Calculated properties

PBEsol0 run on nickel pyroarsenate (C2/m), at 15 GPa finished: calculated E_gap = 5.36 eV
WC run on tetra-auricupride (AuCu), -2.4% uniaxial strain along [001] finished: calculated E_gap = 0.00 eV
OFR2 run on GaAlB2P4 (Amm2), on the lattice of GaAlB2As4 finished: calculated E_gap = 1.05 eV
PBE0+SOC run on Ag4TiS4 (I-42m) finished: calculated E_gap = 2.97 eV
hybrid DFT (HSE06) run on IrPd5As (P4/mmm) finished: calculated E_gap = 0.00 eV
vdW-DF2 run on wurtzite indium nitride, -0.8% uniaxial strain along [11-20] finished: calculated E_gap = 0.00 eV [lab value: unstrained InN (P63mc): band gap 0.7 eV (photoluminescence)]
SOGGA run on Ge2MnSe4 (R-3m) finished: calculated E_gap = 0.00 eV
SOGGA run on SnPb3S8 (P422) finished: calculated E_gap = 0.00 eV
DFT (r2SCAN) run on AuMgBi (C2/m), on the lattice of AgMgBi finished: calculated E_gap = 0.00 eV
hybrid DFT (HSE06) run on Zr4CN (Cmmm), -2% biaxial strain in the (010) plane finished: calculated E_gap = 0.00 eV
hybrid DFT (HSE06) run on In2Al2PAs3 (R3m), +1.12% shear strain between [1-100] and [11-20] finished: calculated E_gap = 1.47 eV
r²SCAN+SOC run on Y2AuZn (Pm) finished: calculated E_gap = 0.00 eV